{"compound": "PdCu3", "space_group": "I4/mmm", "method": "r²SCAN", "resistivity–mean free path product along the worst axis [×10⁻¹⁶ Ω m²]": 9.35}
{"compound": "LaAgSnTe3", "space_group": "P21/m", "method": "r2SCAN+rVV10", "main component V_zz of the EFG tensor at Sn [×10²¹ V/m²]": -5.90, "quadrupole asymmetry parameter for tin": 0.33}
{"compound": "Hf2NbAl", "space_group": "P4/mmm", "method": "r²SCAN", "reflectance dip wavelength [nm]": 390, "reflectivity at the bottom of the spectral dip [%]": 48}
{"compound": "LaNi3Ga2", "space_group": "P6/mmm", "method": "r²SCAN", "absorption cross section per particle volume (C_abs/V) for a small sphere immersed in water, 400 to 700 nm [μm²/μm³]": 17, "absorption cross section per particle volume (C_abs/V) for a small sphere immersed in water, 700 to 1350 nm [μm²/μm³]": 4.4}
{"compound": "SrAl2Ge2O8", "space_group": "C2/c", "method": "r2SCAN shifted to the HSE06 gap", "direct optical absorption onset E_onset at 1 μm⁻¹ [eV]": 6.30, "calculated energy difference ΔE (absorption onset minus band gap) [eV]": 0.53, "direct optical absorption onset E_onset at 10 μm⁻¹ [eV]": 6.94, "direct-transition absorption coefficient α(589 nm) [per μm]": 0.00, "photovoltaic efficiency limit of a 0.5 μm film from direct optical transitions [%]": 0.0}
{"compound": "B1 SrTe", "lab value": "smallest direct gap = 3.6 eV (optical spectroscopy)", "method": "r2SCAN+rVV10", "calculated direct gap E_g^dir [eV]": 2.84, "calculated electronic band gap E_g with SOC included [eV]": 1.81}
{"compound": "YRhGa", "space_group": "Pnma", "method": "r²SCAN", "intraband plasma frequency [eV]": 2.96, "r.m.s. Fermi speed [×10⁵ m/s]": 3.01, "figure of merit ρ_0λ [×10⁻¹⁶ Ω m²]": 18.3, "smallest principal plasma frequency [eV]": 2.53, "plasma frequency along the direction where it is highest [eV]": 3.27, "electrical resistivity times electron mean free path (ρ·λ) for transport along the best axis [×10⁻¹⁶ Ω m²]": 15.6}
{"compound": "LaScNi2Sn2", "space_group": "P-3m1", "method": "r²SCAN", "resistivity–mean free path product along the worst axis [×10⁻¹⁶ Ω m²]": 21.6}
{"compound": "Ce3Au6Sn5", "space_group": "Pmmn", "method": "r²SCAN", "average net Bader charge per Ce atom [e]": 1.56, "average net Bader charge per Au atom [e]": -0.91, "average net Bader charge per Sn atom [e]": 0.16}
{"compound": "La2Au4Ga3Si", "space_group": "P-4m2", "method": "r²SCAN", "interband ε_2 at 0.5 eV": 74, "interband ε_2 at 0.75 eV": 37, "interband ε_2 at 1 eV": 26, "interband ε_2 at 1.25 eV": 19, "interband ε_2 at 1.5 eV": 17, "interband ε_2 at 2 eV": 20}
{"compound": "NiSnBr6", "space_group": "P-31c", "method": "r2SCAN+U+rVV10", "average net Bader charge per Ni atom [e]": 1.02, "average net Bader charge per Sn atom [e]": 1.79, "average net Bader charge per Br atom [e]": -0.47}
{"compound": "AgInGa2Cl8", "space_group": "P-3", "method": "r2SCAN+rVV10", "electron effective mass in the ab plane [m_e]": 0.63, "c-axis electron effective mass [m_e]": 0.81}